| Crystal | Symmetry | Functional | Energy of Mn²⁺'s emission [eV] |
|---|---|---|---|
| calcium tin oxide Ca2SnO4 | #61 | a hybrid's calculation of manganese's light (HSE06 ΔSCF on r2SCAN+U's structure, scaled to measurement) | 2.133 |